Computed values

r²SCAN run on Mg₃Zn₅S₆Te₂ in P3m1 finished: hole mass (harmonic mean over directions) = 0.334 m_e, shear modulus (Hill average) = 25.47 GPa, Young's modulus (Hill average) = 67.11 GPa, elastic constant C11 = 99.49 GPa, elastic constant C12 = 46.80 GPa
SevenNet-0 (machine-learned potential) run on Au₂Al₂SeTe₃ in C2 finished: volume = 29.6 Å³ per atom
HSE run on Ti-Cu-Ni compound Ti₅CuNi₂ in P4/mmm (remark: doubtful: it includes the strain energy of another functional's geometry) finished: energy relative to the I4/mmm order = 0.329 meV/atom
r2SCAN+rVV10 run on Pb₄GeS₅ in I4, (001) in-plane biaxial strain of -2.4% finished: computed smallest direct gap = 0.632 eV
HSE run on iron nickel arsenide (FeNi₅As) in P4/mmm, 5 GPa finished: net moment = 0.74 μB per atom
rVV10+SOC run on ErSBr in Pmmn finished: largest spin moment on one atom = 2.666 μB, largest orbital moment on one atom, in size = 2.008 μB
r2SCAN+D3(BJ) run on zirconium platinum sulfide (ZrPtS₄) in P2/m finished: lattice constant a = 5.773 Å, lattice constant b = 3.615 Å, lattice constant c = 5.919 Å, density = 5.577 g/cm³, mean distance to the nearest neighbour = 2.446 Å, β of the conventional cell = 92.20 °
GGA-PBEsol run on rhombohedral perovskite lanthanum cobaltate finished: energy of formation = -2.37 eV per atom [experimental value: formation enthalpy -2.554 eV/atom (powder, 298.15 K, acid solution calorimetry)]
HSE run on Cs2SrSnGeS4 in Cm finished: computed smallest direct gap = 1.795 eV
SevenNet-0 (machine-learned potential) run on Mg-Rh-Pt-Au compound Mg₄Rh₂PtAu in R3̄m finished: energy of formation = -0.62 eV per atom
OFR2 run on Nb-Mn-Mg compound Nb₆MnMg in Pm3̄, uniaxially strained by -1.6% along [111] finished: computed band gap = 0.00 eV
r2SCAN+D3(BJ) run on CF₅NS₂ in P1̄ finished: mean electron mass = 3.42 electron masses
rSCAN run on Ru-Pt compound RuPt in P4/mmm, applied [001]–[100] shear of +2.25% finished: density of states within about 0.2 eV of the Fermi level = 1.327 states/eV per atom, mean Fermi velocity = 4.896 10⁵ m/s
PBEsol+DMFT run on Ca₂Mo₂NO₅ in P4/mmm, fixed Sr₂Mo₂NO₅ cell finished: largest lasting moment of a d shell in the paramagnet = 0.220 μB, largest instantaneous moment of a d shell = 1.672 μB, mass enhancement of the quasiparticles = 1.256
WC run on molybdenum cobalt germanide (MoCoGe) in Pnma, 6 GPa finished: density of states within about 0.4 eV of the Fermi level = 0.892 states/eV per atom
BEEF-vdW run on Sn₃V₃C₄Ge₂ in Pmm2 finished: energy of formation = 0.46 eV per atom
r²SCAN run on gold mercury gallium telluride (AuHg₂GaTe₄) in I4̄ finished: shear modulus (Hill average) = 16.55 GPa, Young's modulus (Hill average) = 44.35 GPa, elastic constant C11 = 59.64 GPa, elastic constant C12 = 39.17 GPa, elastic constant C13 = 39.80 GPa, elastic constant C33 = 58.24 GPa
GGA-PBEsol run on SnSeO₅ in C2/c (remark: doubtful) finished: hole mass (harmonic mean over directions) = 2.800 m_e
HSE run on Mg4SiGeO8 in F-43m, -1.5% biaxial strain in the (001) plane finished: volume = 9.5 Å³ per atom
r²SCAN run on CdAl4P4S in R3m finished: mean electron mass = 0.35 electron masses
GGA-PBEsol run on Rb₂Sn₂SbBi in P3m1 finished: bulk modulus = 22 GPa
HSE run on rock-salt ZnO in Fm-3m, +0.75% uniaxial strain along [001] finished: density = 6.908 g/cm³, mean distance to the nearest neighbour = 2.131 Å, shortest distance from O to its first shell of neighbours = 2.131 Å, longest distance from O to its first shell of neighbours = 2.153 Å, mean transverse strain = -0.274 % [experimental value: unstrained ZnO (rock salt, Fm-3m): density 6.91 g/cm³]
MACE-MPA-0 (machine-learned potential) run on Ru-Pt-Ni-Al compound Ru₂PtNiAl₄ in P4mm (remark: without LO-TO splitting) finished: top optical phonon = 356 cm⁻¹
evGW+BSE run on nickel molybdenum fluoride (NiMoF₆) in R3̄, +2.4% axial strain along [0001] at fixed cross-section finished: binding energy of the lowest direct exciton = 3.306 eV, energy of the lowest bright exciton = 3.953 eV